hexagonal CaAgGe (P-62m) (+1.5% (0001) biaxial strain) was studied in DFT (r2SCAN), where its lattice constant a equals 7.185 Å, its lattice constant c equals 4.389 Å, its density equals 5.600 g/cm³, its mean distance to the nearest neighbour equals 2.881 Å, its shortest distance from Ag to its first shell of neighbours equals 2.789 Å and its longest distance from Ag to its first shell of neighbours equals 3.449 Å. trigonal InGaPAs (P3m1) (uniaxial strain ε = -3% along [0001]) was studied in DFT-PBE, where its lattice constant a equals 4.155 Å, its lattice constant c equals 6.593 Å, its density equals 4.893 g/cm³, its mean distance to the nearest neighbour equals 2.445 Å, its shortest distance from In to its first shell of neighbours equals 2.543 Å and its longest distance from In to its first shell of neighbours equals 2.631 Å. SmNiP (P63/mmc) was studied in DFT-PBE, where its lattice constant a equals 3.938 Å and its lattice constant c equals 15.90 Å. Within DFT (r2SCAN), tetragonal Ca₂TiZrO₆ (P4/mmm) (at a pressure of 4 GPa) is found to have a lattice constant a of 5.586 Å, a lattice constant c of 3.985 Å, a density of 4.210 g/cm³, a mean distance to the nearest neighbour of 2.112 Å, a shortest distance from Zr to its first shell of neighbours of 1.993 Å and a longest distance from Zr to its first shell of neighbours of 2.038 Å. rhombohedral Eu₂Fe₁₂Co₅ (R-3m) was studied in PBE+U, where its lattice constant a equals 8.568 Å and its lattice constant c equals 12.40 Å. Within DFT (r2SCAN), hexagonal IrCuAl₆ (P-6m2) (at a pressure of 2.5 GPa) is found to have a lattice constant a of 4.269 Å, a lattice constant c of 7.567 Å, a density of 5.807 g/cm³, a mean distance to the nearest neighbour of 2.472 Å, a shortest distance from Al to its first shell of neighbours of 2.465 Å and a longest distance from Al to its first shell of neighbours of 2.794 Å. Within DFT-PBEsol, BaB6 (Pm-3m) is found to have a lattice constant a of 4.247 Å, a density of 4.384 g/cm³, a mean distance to the nearest neighbour of 1.936 Å, a shortest distance from B to its first shell of neighbours of 1.738 Å and a longest distance from B to its first shell of neighbours of 1.774 Å. Measurements on it find a = 4.27 Å (cP7) and a density of 4.36 g/cm³ (cubic, 289 K). Within DFT (r2SCAN), BaAl2B2O7 (R32) is found to have a lattice constant a of 5.027 Å, a lattice constant c of 24.47 Å, a density of 3.022 g/cm³ and a mean distance to the nearest neighbour of 1.564 Å. As measured, it has a = 5.001, c = 24.378 Å.